Calculated properties

As measured, Mn5SiB2 (I4/mcm) has a saturation moment per atom of 0.7664 μB (polycrystal, 5 K, SQUID magnetometry). r2SCAN+rVV10 predicts that Mn5SiB2 (I4/mcm) has a magnetic moment of 1.20 μB/atom.
HSE gives Sr2ScTaO6 (P21/c) a theoretical lowest direct bandgap of 5.16 eV and a bandgap calculated with spin–orbit coupling (SOC) of 5.06 eV.
HSE predicts that UPb3O6 (Pnma) has a theoretical lowest direct bandgap of 2.85 eV.
r²SCAN gives ScNiB2 (Pnma) a heat of formation of -0.70 eV/atom.
In the lab, Zn3N2 (cubic, Ia-3) shows a density of 6.4 g/cm³ (calculated from crystal structure). r2SCAN+rVV10 predicts that cubic Zn3N2 (without spin polarization) has a ρ of 6.55 g/cm³ and an E_coh of 3.00 eV/atom.
r2SCAN+rVV10 predicts that Ni2MgCe2 (P4/mbm) has a B_0 of 71 GPa.
the study of a defect (r2SCAN, along one configuration coordinate) predicts that a titanium-on-vanadium substitution in zircon-type VScO4 has a FWHM of the defect emission band at room temperature of 0.58 eV and a Huang–Rhys parameter S of the defect center of 12.3.
HSE06+D3 gives SnHgAg2S4 (Pmn21) an atomic volume of 23.8 Å³/atom.
LDA predicts that Al7Ca2 (11-20) (R-3m) has a work function Φ of 4.12 eV.
HSE predicts that Bi4TeS5 (C2/m) has a theoretical E_gap of 1.02 eV.
r²SCAN predicts that NiAs-type BiPt (20-21) has a surface formation energy of 0.78 J/m².
r2SCAN+U gives W2CuGdO8 (P-1) a B_0 of 119 GPa.
Measurements on TaCu3Se4 (P-43m) find a band gap of 2.36 eV (powder, optical measurement). HSE gives sulvanite-type TaCu3Se4 a theoretical lowest direct bandgap of 3.03 eV and a bandgap calculated with spin–orbit coupling (SOC) of 2.42 eV.
LDA gives Ta3Zr3N (Fd-3m) a shear modulus G of 60 GPa and an E-modulus of 161 GPa.
r2SCAN+U+rVV10 gives spinel Cr2MgO4 a shear modulus G of 75 GPa and an E-modulus of 200 GPa.
LDA predicts that Mo5V (Cmmm) has a heat of formation of -0.07 eV/atom.